Calculated properties

Q: What does r2SCAN meta-GGA give for Rb2GeTeO6 (P-31c)?
A: The net moment is 0.00 μB/atom.

Q: What does r2SCAN with independent particles and HSE06's gap give for Re4Li4O7SF16 (Pm) (gap: HSE06, wavelength: 589, thickness: 500)?
A: The spread of the onset of absorption between polarisations is 0.23 eV, the absorption coefficient at 589 nm is 0.00 per μm, the limiting solar efficiency of a film 500 nm thick is 4.2 %, the electronic permittivity by independent particles is 3.58 and the Abbe number is 13.8.

Q: What does r2SCAN meta-GGA give for the (001) face of Rh2ThB2C (I4/mmm)?
A: The surface energy is 1.85 J/m2.

Q: What does HSE06, with the vacuum from r2SCAN give for the (10-14) face of calcite-type ScBO3 (R-3c)?
A: The ionisation energy by HSE06 is 8.43 eV and the electron affinity by HSE06 is 2.13 eV.

Q: What does RPBE energies in a Boltzmann average over cells with 0 to 3 CO give for a stack of Au3Pd on rhenium on osmium (0001) at T = 0 °C?
A: The CO coverage is 0.026 ML.

Task: estimate the HSE06 hybrid DFT result for Na2CdS2 (P-3m1).
Answer: calculated band gap 2.55 eV

Q: What does r2SCAN meta-GGA give for BiNdOS2 (P4/nmm) (remark: 4f levels left out)?
A: The calculated band gap is 1.03 eV.

Q: What does optB86b-vdW give for TlPb2O2Br3 (C2/m)?
A: The calculated band gap is 1.62 eV.

Task: estimate the r2SCAN meta-GGA result for interstitial H in NdPt2B2C (I4/mmm) (remark: 4f moments left out).
Answer: binding energy of one added H atom -1.15 eV, volume that one added H atom takes up 2.8 Å³ and change of the cell's net moment with one H atom added 0.00 μB

Q: What does r2SCAN+rVV10 give for α-Ga2O3?
A: The calculated least direct gap is 3.85 eV.
As measured, it has a smallest direct gap of 5.32 eV (corundum).

Q: What does DFT (PBE) give for Ni2TlS2 (I4/mmm)?
A: The volume is 18.7 Å³/atom.
Measurements on it find a volume of 18.36 Å³/atom (diffraction).

Q: What does DFT (PBE) give for CsCl-type PdCa (Pm-3m)?
A: The energy of formation is -0.66 eV/atom.

Q: What does r2SCAN meta-GGA give for a neutral N vacancy in SrSiN2 (P21/c)?
A: The change of the net moment by a vacancy is 1 μB.

Task: estimate the r2SCAN meta-GGA result for ReZrGe (P-62m).
Answer: energy of formation -0.62 eV/atom

Task: estimate the r2SCAN+D4 result for BiBr3 (C2/m).
Answer: volume 36.2 Å³/atom
Experiment gives it a volume of 36.37 Å³/atom (diffraction).

Q: What does r2SCAN+rVV10 give for the (001) face of K2NiF4-type RuBa2O4 (I4/mmm)?
A: The surface energy is 0.63 J/m2.

Task: estimate the DFT (PBEsol) result for Si3Ge on Si at +1.4% strain, with Al–P pairs.
Answer: size of the barrier's strain 0.288 %

Task: estimate the PBEsol result for 4H-SiC with the addition of 1 C and 2 N (structure 274687).
Answer: energy from the start -0.62 eV

Task: estimate the effective-mass theory with HSE06 parameters and dopant level, in ionisation statistics result for GaAs doped with germanium to a concentration of 1.2×10¹⁴ cm⁻³ at a strain of +0.44%.
Answer: freeze-out temperature 45.8 K

Task: estimate the r2SCAN+rVV10 result for AgTl2I3 (R-3).
Answer: volume 34.4 Å³/atom
Experimentally, it has a volume of 34.87 Å³/atom (diffraction).

Q: What does DFT (PBE) give for H3C–Si(O)(O)–Si–SH dimers at +1% strain?
A: The strain and crowding energy is 0.77 eV per dimer and the ionisation energy is 4.35 eV.

Q: What does r2SCAN+rVV10 give for the (0001) surface of CsThAu4 (P6/mmm) (another cut)?
A: The surface energy is 0.57 J/m2.

Task: estimate the PBEsol result for ZrO2: monoclinic ZrO2 with 1 C and 2 Y added, and 2 Zr removed, structure 6db395.
Answer: energy from the start -0.28 eV

Task: estimate the band alignment in G0W0 (on r2SCAN's bands) result for the (10-10) surface of Na2PbF6 (P-31m).
Answer: ionisation energy by G0W0 10.79 eV and electron affinity by G0W0 at the most stable face 3.01 eV